DFT results

* BaCu2O2 (I41/amd): r2SCAN+rVV10 volume 16 Å³/atom [measured: volume 16.48 Å³/atom (diffraction)]